DFT results

Within r2SCAN meta-GGA, B19 MoRh (Pmma, #51) is found to have a crystal density of 11.40 g/cc, an energy relative to competing phases of 0 meV atom⁻¹, a cohesive energy Ec of 5.73 eV/atom and an electronic DOS g(EF) of 0.74 per eV per atom.
theta-tantalum mononitride was studied in r2SCAN meta-GGA, where its rigidity modulus equals 258 GPa and its elastic modulus equals 625 GPa. In the lab, TaN (hexagonal) shows a Young's modulus of 590 GPa.
Within r2SCAN meta-GGA, the Sr3Ni2H9 (0001) surface (P-3m1, #164) is found to have a γ_surf of 0.5 J m-2.
Within AFQMC on cohesion (against r2SCAN+rVV10), Na2SnBr4 (Cmmm, #65) is found to have an AFQMC correction to the cohesive energy of -0.01 eV/atom.
Within G0W0@r2SCAN (with r2SCAN's spin-orbit coupling added), CaLu2Te4 (P2/m, #10) is found to have a smallest direct bandgap in single-shot GW (G₀W₀) with spin–orbit effects of 1.47 eV and a calculated ΔEg (direct minus fundamental, SOC-corrected G0W0) of 0.00 eV.
Ho3AlC3 (Pnma, #62) was studied in r2SCAN meta-GGA, where its ΔEf equals -0.5 eV/atom.
Within DFT (PBEsol), Ti3SnN (P4/mmm, #123) (remark: the magnetic order is undecided) is found to have a maximum local moment m_max of 0.20 μ_B, a magnetization of 0.15 T, a magnitude of the spin polarization at the Fermi level of 12 % and an energy of the lowest non-ferromagnetic order relative to the ferromagnetic state of 4 meV per magnetic atom.
Mg3NiO4 (Pm-3m) was studied in r2SCAN+U+rVV10, where its rigidity modulus equals 131 GPa and its elastic modulus equals 316 GPa.
Ag6MnF12 (R-3, #148) was studied in r2SCAN meta-GGA, where its ΔEf equals -1.7 eV/atom.
the Fe7Al12 (1-11) surface (P-1, #2) was studied in DFT (PBEsol), where its electron work function equals 4.3 eV.
Within PBEsol+DMFT at 600 K with a fixed double counting, paramagnetic, NbNi3 (Pmmn) is found to have an energy gap from paramagnetic DMFT of 0.0 eV, an effective mass enhancement from dynamical mean-field theory of 1.30, a Sommerfeld parameter γ per f.u. in dynamical mean-field theory (DMFT) of 7.6 mJ/(mol K²), a largest equal-time local moment ⟨m_z²⟩^(1/2) from dynamical mean-field theory (DMFT) of 1.74 μ_B and a largest long-time local moment (z component, paramagnetic DMFT) of 0.10 μ_B.
Within r2SCAN+DMFT at 600 K with a fixed double counting, paramagnetic, Co3Ni13 (Amm2) is found to have an energy gap from paramagnetic DMFT of 0.0 eV, a largest equal-time local moment ⟨m_z²⟩^(1/2) from dynamical mean-field theory (DMFT) of 1.65 μ_B and a largest long-time local moment (z component, paramagnetic DMFT) of 1.01 μ_B.
Nb4CrSi3 (I4/mcm, #140) was studied in DFT (PBEsol), where its net spin moment equals 0.0 μB per atom.
Within HSE06 hybrid DFT, Mg2Te3O8 (C2/c, #15) is found to have a calculated direct band gap of 4.86 eV.
Within r2SCAN meta-GGA, BaNdEuNbO6 (P-1, #2) (remark: 4f moments left out) is found to have a maximum local moment m_max of 6.66 μ_B, a magnetization of 0.00 T and an energy of the lowest non-ferromagnetic order relative to the ferromagnetic state of -1 meV per magnetic atom.
Within r2SCAN+DMFT at 600 K with a fixed double counting, SrCo2Al9 (P6/mmm, #191) is found to have a share of the density of states projected onto magnetic ions at the poorer gap edge in dynamical mean-field theory (0 if there is no gap or a wide band sets it) of 0.00 %.
KEu2Cl7 (P21/c, #14) was studied in HSE06 hybrid DFT, where its average volume per atom equals 30 Å³ per atom.
Sc4Se3S (Cmmm) was studied in r2SCAN meta-GGA, where its average volume per atom equals 20 Å³ per atom.
SrCaH4 (P21/m) was studied in r2SCAN meta-GGA, where its calculated band gap equals 3.5 eV.
CaPt6Ga4 (P-6m2, #187) was studied in r2SCAN meta-GGA, where its calculated band gap equals 0.0 eV.
K3Cu3P2 (R-3m, #166) was studied in r2SCAN+rVV10, where its average volume per atom equals 23 Å³ per atom. In experiments on K3Cu3P2 (R-3m), the volume is 23.53 Å³/atom (diffraction).
Within the RPA on the bulk modulus (on r2SCAN's orbitals), CuScSeS (P3m1, #156) is found to have a bulk modulus in the random-phase approximation of 81.5 GPa.
the Ag2GaBO4 (110) surface (I-4, #82) was studied in r2SCAN meta-GGA, where its γ_surf equals 1.0 J m-2.
HgBeTe2 (I-42d) was studied in r2SCAN meta-GGA, where its average volume per atom equals 28 Å³ per atom.
Within r2SCAN meta-GGA, a (010) slab of CaAlSiN3 (CASN) (Cc, #9) is found to have a γ_surf of 1.8 J m-2.
BaNiN (Pnma, #62) was studied in r2SCAN meta-GGA, where its ΔEf equals -0.6 eV/atom.
Within r2SCAN meta-GGA, Al2O3 (aluminum oxide) (Cmc21, #36) is found to have a bulk modulus B of 93 GPa. When Al2O3 (phase not stated) is measured, the bulk modulus is 255.07 GPa (298 K, adiabatic).
AlSiTe3 (P-31m, #162) was studied in r2SCAN+rVV10, where its exothermicity of the O2 uptake reaction equals 9.38 eV per molecule and its gravimetric O2 uptake in the first step equals 5.5 %.
Within r2SCAN meta-GGA, ZrWO4 (I41/amd) is found to have a net spin moment of 0.0 μB per atom.
Na3Au3Bi2 (R-3m, #166) was studied in r2SCAN+rVV10 (remark: with spin-orbit coupling), where its energy relative to competing phases equals 39 meV atom⁻¹.
Within r2SCAN meta-GGA, the Mn3Ir (10-10) surface (P63/mmc, #194) is found to have an electron work function of 4.3 eV.
Within r2SCAN meta-GGA, FeAlSi2 (Cmcm, #63) is found to have a rigidity modulus of 98 GPa and an elastic modulus of 246 GPa.